Simulation summary

r2SCAN+U gives orthorhombic CrVO4 [Imma] a mean atomic volume of 10.1 Å^3/atom. Experimentally, CrVO4 (Cmcm) has a volume of 11.38 Å³/atom (diffraction). DFT-r2SCAN predicts that monoclinic KNaTlF5 [C2/c] has a mean atomic volume of 17.8 Å^3/atom. DFT-r2SCAN gives La4PtSi3 [Pmm2] a mean atomic volume of 26.1 Å^3/atom. DFT-r2SCAN predicts that Ta5Nb5Si6 [Cm] has a mean atomic volume of 15.9 Å^3/atom. r2SCAN+rVV10 predicts that orthorhombic Ba2LaMnTe5 [Cmc21] has a mean atomic volume of 36.4 Å^3/atom. DFT-r2SCAN gives orthorhombic CuAl [P212121] a mean atomic volume of 13.3 Å^3/atom. As measured, CuAl (C2/m) has a volume of 14.03 Å³/atom (diffraction). r2SCAN+rVV10 gives triclinic C9H7ClN2O2 [P-1] a mean atomic volume of 10.6 Å^3/atom. Measurements on it find a volume of 11.33 Å³/atom (295 K, diffraction). DFT-r2SCAN predicts that Ca7Cu3 [P63mc] has a mean atomic volume of 30.6 Å^3/atom. DFT-r2SCAN predicts that triclinic Pt(PO4)(OH) [P-1] has a mean atomic volume of 10.5 Å^3/atom. r2SCAN+rVV10 predicts that C3H3O3N3 [C2/c] has a mean atomic volume of 9.5 Å^3/atom. When it is measured, the volume is 9.82 Å³/atom (diffraction). r2SCAN+rVV10 predicts that C9H7BrCl3N3 [P21] has a mean atomic volume of 12.5 Å^3/atom. In experiments on it, the volume is 13.34 Å³/atom (293 K, diffraction). DFT-r2SCAN predicts that tetragonal Pd8Au [I4/mmm] has a mean atomic volume of 15.2 Å^3/atom. DFT-r2SCAN predicts that tetragonal LaAcCuO4 [I4mm] has a mean atomic volume of 14.0 Å^3/atom. r2SCAN+rVV10 predicts that monoclinic CsBa2SnS4Cl [P21/c] has a mean atomic volume of 30.7 Å^3/atom. As measured, it has a volume of 30.44 Å³/atom (153 K, diffraction). DFT-r2SCAN gives Tl5GaF8 [F-43m] a mean atomic volume of 22.7 Å^3/atom. DFT-r2SCAN gives TiVInC [P63mc] a mean atomic volume of 14.1 Å^3/atom. r2SCAN+rVV10 predicts that monoclinic C8H18Si2 [P21/c] has a mean atomic volume of 9.9 Å^3/atom. DFT-r2SCAN gives monoclinic CuHF3 [P21/c] a mean atomic volume of 10.4 Å^3/atom. r2SCAN+rVV10 predicts that tetragonal ordered LaTe0.8S0.2 [I4/mmm] has a mean atomic volume of 32.1 Å^3/atom. DFT-r2SCAN predicts that orthorhombic La3NiGa10 [Pmmm] has a mean atomic volume of 20.4 Å^3/atom. DFT-r2SCAN gives orthorhombic Ag7S2ClF2 [Imm2] a mean atomic volume of 18.0 Å^3/atom. r2SCAN+U+rVV10 gives monoclinic LiMn5I12 [C2/m] a mean atomic volume of 33.5 Å^3/atom. DFT-r2SCAN predicts that monoclinic SrMg11Au [C2/m] has a mean atomic volume of 23.6 Å^3/atom. DFT-r2SCAN predicts that BaAg2Ga6 [Immm] has a mean atomic volume of 21.5 Å^3/atom.